First-principles data

## Sn3Ge7C2 (space group Cm)
r2SCAN results
electronic density of states near the Fermi level (within about 0.4 eV): 0.275 states/eV per atom

## GeC (space group P3m1), under biaxial strain of -3% in the (0001) plane, other dimensions fixed
r2SCAN+rVV10 results
electronic density of states near the Fermi level (within about 0.2 eV): 0.172 states/eV per atom
E_strain: 25.26 meV/atom
average in-plane normal stress (+ tensile, − compressive): -11.01 GPa

## Pd2RuW2Si4 (space group P3m1)
HSE06 results
electronic density of states near the Fermi level (within about 0.2 eV): 0.312 states/eV per atom

## CrBiCl6 (space group C2), keeping the BiCrBr6 lattice
AM05+U+SOC results
maximum local spin moment: 3.106 μ_B
magnitude of the largest atomic orbital magnetic moment: 0.032 μ_B

## Mn2UGe2 (space group I4/mmm), (001) biaxial strain, ε = +1.2%
PBEsol results
V/N: 16.0 Å³ per atom
experimental value: unstrained Mn2UGe2 (I4/mmm): volume = 17.12 Å³/atom (diffraction)

## Au2Rh4Sc2B (space group I4/mmm)
r2SCAN+SOC results
V/N: 14.8 Å³ per atom

## MgSiB4 (space group P6/mmm)
r2SCAN+D3(BJ) results
electronic density of states near the Fermi level (within about 0.2 eV): 0.143 states/eV per atom

## La6PAs5 (space group C2/m)
r2SCAN results
formation energy from the elements: -1.85 eV per atom